Simulation summary

Q: What does DFT-PBEsol give for VMn2GaO6 (space group R3) (+0.8% biaxial strain in the (0001) plane)?
A: The average volume per atom is 10.0 Å3/atom.

Task: estimate the DFT-PBEsol result for monoclinic Ta2NbSbO10 (space group Pm, No. 6) (+4.5% isotropic strain within the (010) plane).
Answer: average volume per atom 18.2 Å3/atom

Task: estimate the PET-OMat-S (machine-learned potential) result for hexagonal CeFe2Ga3 (space group P6/mmm, No. 191).
Answer: average volume per atom 16.6 Å3/atom

Task: estimate the EAM (force field) result for B2 NiTi (space group Pm-3m) (at 16 GPa).
Answer: average volume per atom 12.8 Å3/atom
As measured, NiTi (P21/m) at ambient pressure has a volume of 13.68 Å³/atom (diffraction).

Task: estimate the MACE-MPA-0 (machine-learned potential) result for monoclinic SrAuS2 (space group C2/m, No. 12).
Answer: average volume per atom 25.5 Å3/atom

Task: estimate the DFT-PBEsol result for rhombohedral LaYO3 (space group R-3, No. 148).
Answer: average volume per atom 15.7 Å3/atom

Q: What does DFT (r2SCAN) give for rhombohedral MgCo2BiO6 (space group R3, No. 146) (-2% isotropic strain within the (0001) plane)?
A: The average volume per atom is 9.9 Å3/atom.

Q: What does PET-OMat-S (machine-learned potential) give for rhombohedral PdAg2Zn2 (space group R-3m, No. 166)?
A: The average volume per atom is 15.9 Å3/atom.

Task: estimate the DFT (r2SCAN) result for Ge5C3 (space group P-43m).
Answer: average volume per atom 14.4 Å3/atom

Q: What does HISS+SOC give for IrAgNi2Al4 (space group R-3m)?
A: The average volume per atom is 13.2 Å3/atom.

Task: estimate the DFT (r2SCAN) result for tetragonal Sr2CuPd3P4 (space group P-4m2, No. 115).
Answer: average volume per atom 17.9 Å3/atom

Task: estimate the DFT-PBEsol result for tetragonal MnCu5Sb (space group P4/mmm, No. 123).
Answer: average volume per atom 14.2 Å3/atom

Q: What does DFT (r2SCAN) give for trigonal HfTaNbN3 (space group P3m1, No. 156)?
A: The average volume per atom is 11.0 Å3/atom.

Task: estimate the SevenNet-0 (machine-learned potential) result for orthorhombic Ce2O2Cl5 (space group Cmmm, No. 65).
Answer: average volume per atom 28.9 Å3/atom

Task: estimate the DFT (r2SCAN) result for orthorhombic YNiCu (space group Pmma, No. 51) (+1% isotropic strain within the (100) plane).
Answer: average volume per atom 17.8 Å3/atom

Task: estimate the DFT (r2SCAN) result for cubic FeZn7 (space group Fm-3m, No. 225) (remark: doubtful).
Answer: average volume per atom 13.6 Å3/atom

Task: estimate the PET-MAD-S 1.6 (machine-learned potential) result for monoclinic InSnSb (space group Cm, No. 8).
Answer: average volume per atom 28.1 Å3/atom

Task: estimate the hybrid DFT (HSE06) result for ZrNb3Pt8 (space group Immm).
Answer: average volume per atom 16.4 Å3/atom

Task: estimate the rVV10 result for C10H10Cl2CdN6O2 (space group P-1) (at 1 GPa).
Answer: average volume per atom 10.3 Å3/atom

Task: estimate the DFT (r2SCAN) result for trigonal CScMo (space group P3m1, No. 156).
Answer: average volume per atom 14.7 Å3/atom

Q: What does DFT (r2SCAN) give for orthorhombic RbAg2TlSe2 (space group Pmma, No. 51)?
A: The average volume per atom is 28.1 Å3/atom.

Task: estimate the PET-MAD-S 1.6 (machine-learned potential) result for Ga4Al3P2As5 (space group Imm2) (at 2 GPa).
Answer: average volume per atom 21.5 Å3/atom

Task: estimate the hybrid DFT (HSE06) result for rhombohedral Pt2NiSi3 (space group R3m, No. 160) (-3% isotropic strain within the (11-20) plane).
Answer: average volume per atom 15.0 Å3/atom

Q: What does PET-OMat-S (machine-learned potential) give for TiPd2CoSi4 (space group Pm)?
A: The average volume per atom is 14.0 Å3/atom.